Simulation summary

compound, space group, case, method, remark, result, measured
SnSiO4, P21, +0.5% biaxial strain in the (010) plane, rigid-ion Morse (force field), doubtful: it relaxed to a cell whose proportions differ from the given one's by over 8%, E_strain 0.101 meV per atom; average in-plane stress (σ_xx + σ_yy)/2 (tensile > 0) 0.200 GPa, -
Sr2BiTaO6, Amm2, at 3 GPa, PET-MAD-S 1.6 (machine-learned potential), -, atomic volume 16 A^3/atom, -
MoS2, -, two-dimensional structure, DFT-PBE, -, electron affinity 4.3 eV, -
VMoS4, P-6m2, -, PBE+D3(BJ), -, electronic DOS in a window of about ±0.2 eV centered on the Fermi energy 0.299 states/eV per atom; DOS spin polarization near E_F -37.92 %; largest atomic spin magnetic moment 0.682 Bohr magnetons, -
O3-CrKS2, -, -, DFT (r2SCAN), -, atomic volume 20 A^3/atom, volume 19.99 Å³/atom (diffraction)
Nb2InC MAX phase, P63/mmc, -, LAK, -, atomic volume 16 A^3/atom, -
Mo3TaS5Se3, P3m1, +2% (0001) biaxial strain, hybrid DFT (HSE06), doubtful, largest atomic spin magnetic moment 0.025 Bohr magnetons, -
Ga2Al3P5, R3m, -, PET-OMAD-S (machine-learned potential), -, enthalpy of formation -0.5 eV per atom, -
VSn2Se6, -, "two-dimensional structure, in-plane ε_xx = ε_yy = +3%", DFT-PBE, -, electronic DOS in a window of about ±0.2 eV centered on the Fermi energy 0.515 states/eV per atom; DOS spin polarization near E_F 52.66 %; largest atomic spin magnetic moment 0.984 Bohr magnetons; E_strain 13.85 meV per atom; mean normal membrane stress (tension positive) 1.801 N/m, -
BaTiO3, Amm2, -, DFT-PBEsol, without LO-TO splitting, highest optical phonon frequency at Γ 520 cm⁻¹, highest zone-centre phonon 532 cm⁻¹ (Raman scattering)
ordered Sn0.375Si0.625, P-43m, with the lattice vectors of Sn3Ge5, HSE03, -, theoretical E_g 0.6 eV, -
SnSe, -, two-dimensional structure, DFT (r2SCAN), doubtful: it relaxed to a cell whose proportions differ from the given one's by over 8%, theoretical smallest valence-to-conduction band gap at the same k-point 1.669 eV, -